- HfSiO4 (space group Cmmm): PET-MAD-S 1.6 (machine-learned potential) volume 10.1 Å³ per atom [lab value: HfSiO4 (I41/amd): volume 10.73 Å³/atom (diffraction)]
- Ga2InAlO6 (space group No. 146): PBE computed band gap 2.71 eV